Computed values

1. ordered Cs0.5K1.5S (P-4m2, No. 115): SevenNet-0 (machine-learned potential) shear modulus (Hill average) 4.55 GPa, Young's modulus (Hill average) 12.49 GPa, elastic constant C11 23.69 GPa, elastic constant C12 16.27 GPa, elastic constant C13 9.75 GPa, elastic constant C33 29.14 GPa
2. Mo2VReS8 (Imm2, No. 44), biaxial ε∥ = -1.2%, (010) plane: r²SCAN+D3(BJ) (remark: doubtful) electron effective mass 0.68 m_e
3. RuPt4Ni3Si4 (Pm, No. 6): GGA-PBEsol density of states within about 0.4 eV of the Fermi level 0.327 states/eV per atom
4. YAlGeO5 (Pbam, No. 55), biaxial ε∥ = +3%, (010) plane: r²SCAN longest distance from Y to its first shell of neighbours 2.618 Å, strain normal to the (010) plane -1.991 %
5. ScLuAl2O6 (P-3m1, No. 164): SevenNet-l3i5+D3(BJ) (machine-learned potential) elastic constant C44 135.9 GPa, Poisson's ratio (Hill average) 0.292, longitudinal speed of sound in a polycrystal 7.500 km/s, transverse speed of sound in a polycrystal 4.067 km/s, elastic Debye temperature 611.2 K
6. Ga2Al4AsSb5 (P3m1, No. 156): PET-OMAD-S (machine-learned potential) elastic constant C44 25.55 GPa, Poisson's ratio (Hill average) 0.268, Vickers hardness (empirical estimate) 4.325 GPa, longitudinal speed of sound in a polycrystal 4.421 km/s, transverse speed of sound in a polycrystal 2.488 km/s, elastic Debye temperature 271.9 K
7. ScCoBC (Pm, No. 6), Pm configuration, 100% heteroatomic pairs: r²SCAN density of states within about 0.4 eV of the Fermi level 0.573 states/eV per atom, energy relative to the Pmm2 order -47.67 meV/atom
8. Ta3Rh5 (Cmmm, No. 65), biaxial ε∥ = -1.2%, (010) plane: r²SCAN longest distance from Ta to its first shell of neighbours 3.041 Å, strain normal to the (010) plane 1.368 %
9. ZrAuGa (P63/mmc, No. 194): HISS+SOC volume 18 Å³/atom
10. gamma-MnS (P63mc), at 1.5 GPa: PBEsol+SOC (remark: not the ground state) magnetic moment 2.4 μB/atom
11. AuBiF6 (Fm-3m, No. 225): SevenNet-l3i5 (machine-learned potential) formation energy -1.7 eV/atom
12. SrPdNiAl5 (Imm2, No. 44): r²SCAN volume 18 Å³/atom
13. ScHOSe (P21/m, No. 11), in the unit cell of LuHOSe: GGA-PBEsol transverse speed of sound in a polycrystal 2.565 km/s, elastic Debye temperature 341.2 K
14. C14H8Se2 (P21/c, No. 14), external pressure of 1.5 GPa: rVV10 volume 11 Å³/atom [experiment: C14H8Se2 (P21/c) at ambient pressure: volume = 12.07 Å³/atom (298 K, diffraction)]
15. Nb2MnIn (P4/mmm, No. 123), biaxial ε∥ = -1.5%, (001) plane: WC calculated band gap 0.0 eV
16. Be2Zn2S3Se (P3m1, No. 156): GGA-PBEsol (remark: without LO-TO splitting) highest zone-center phonon 603 cm-1
17. LuCu3P2 (P-3m1, No. 164): rev-vdW-DF2 density of states within about 0.2 eV of the Fermi level 0.082 states/eV per atom
18. Ta8Co2AlGa (P422, No. 89), -3% biaxial strain parallel to (001), zero out-of-plane strain: mBEEF calculated band gap 0.0 eV
19. MnZn4Sn (R3m): PBEsol+DMFT calculated band gap 0.0 eV
20. Li2SiSe3 (Cmc21, No. 36): GGA-PBEsol volume 23 Å³/atom
21. HfTiSn4Al6 (I-42m, No. 121), in the unit cell of HfTiGa4Al6: r²SCAN mean distance to the nearest neighbour 2.624 Å, mean distance from the Sn site to its 9 nearest neighbours 2.826 Å
22. LiLa2FeO6 (R-3), -2% biaxial strain in the (11-20) plane: r²SCAN+rVV10 (remark: not the ground state) volume 11 Å³/atom
23. BaMn2Al2 (I4/mmm, No. 139), in the unit cell of BaMn2Sn2: GGA-PBEsol density of states within about 0.2 eV of the Fermi level 1.423 states/eV per atom, largest spin moment on one atom 3.735 μB
24. MgZrPd2 (P63/mmc, No. 194): HSE density of states within about 0.2 eV of the Fermi level 0.509 states/eV per atom, energy relative to the Fm-3m structure 42.17 meV/atom